* Ba$_5$SSe$_4$ (Immm): DD-RSH-CAM computed E$_g$^dir 3.542 eV
* Fe6AlGe (P4/mmm): BEEF-vdW heat of formation -0.16 eV/atom
* Mn$_2$SiSe$_4$ (Cmmm): r2SCAN+rVV10 total magnetic moment per atom 0.00 μB/atom
* HgZn$_2$Se$_3$ (I2$_1$2$_1$2$_1$): HISS V/N 22.1 Å^3/atom
* Al4TeSeS2 (R3m), at 4 GPa: HSE06+D3(BJ) V/N 21.7 Å^3/atom
* Zr$_2$N (P4$_2$/mnm): r2SCAN meta-GGA DOS near E$_F$ (about ±0.4 eV) 0.462 states/eV per atom
* CaSiSeO6 (P312): SOGGA11 computed E$_g$^dir 3.993 eV
* Sr3Hg2Mg2P4 (P-3m1): r2SCAN+SOC DOS near E$_F$ (about ±0.4 eV) 0.322 states/eV per atom
* Ca$_3$SeC$_3$ (P$\bar{6}$m2): DFT (PBEsol) heat of formation -0.59 eV/atom
* Fe$_3$WSi$_2$ (P4/mmm), +1.5% uniaxial strain along [100], other dimensions held: DFT-LDA DOS near E$_F$ (about ±0.2 eV) 0.535 states/eV per atom
* wurtzite GaAs, +2.25% shear strain between [0001] and [11-20]: GFN1-xTB (tight binding) (remark: without LO-TO splitting) highest-frequency Γ mode without LO–TO splitting 217 1/cm [measured: GaAs (P63mc): highest zone-centre phonon 267 cm⁻¹ (nanostructure, Raman scattering at room temperature)]
* Ba2InAl3 (Cm): r2SCAN meta-GGA computed electronic band gap 0.00 eV
* NiCo$_2$Ge$_2$ (R3m), at 12 GPa: r2SCAN-L computed electronic band gap 0.00 eV
* t-HfO$_2$: r2SCAN meta-GGA (remark: doubtful: two programs disagree under PBEsol) average κ$_L$ at 300 K 4.150 W m-1 K-1, κ$_L$ perpendicular to c at 300 K 4.388 W m-1 K-1, average lattice thermal conductivity of the isotopically pure crystal at 300 K 4.153 W m-1 K-1 [measured: HfO2 (monoclinic, P21/c): thermal conductivity 1.14 W/(m K)]
* AgLaSeS (P3m1): r2SCAN+SOC orientationally averaged effective hole mass (harmonic average) 0.616 m_e
* ε-MoO$_3$, +1.5% uniaxial strain along [001]: optB88-vdW softest optical mode frequency at q = 0 (negative if unstable) 83.73 1/cm